HSE06@PBE predicts that WMo3Se8 (Pmm2) has a calculated smallest direct gap of 1.571 eV.
HSE06@PBE gives CsCl (Pm-3m) (-4.5% biaxial strain in the (110) plane, other dimensions held) a calculated smallest direct gap of 6.245 eV. Experiment gives unstrained CsCl (Pm-3m) a band gap of 8.3 eV.
HSE06 gives rock-salt NaF (Fm-3m) (at 6 GPa) a calculated smallest direct gap of 9.270 eV. Experiment gives NaF (Fm-3m) at ambient pressure a band gap of 11.5 eV.
GW (G₀W₀@PBE) gives antifluorite Na2Se (Fm-3m) (+2% biaxial strain in the (110) plane) a calculated smallest direct gap of 3.377 eV.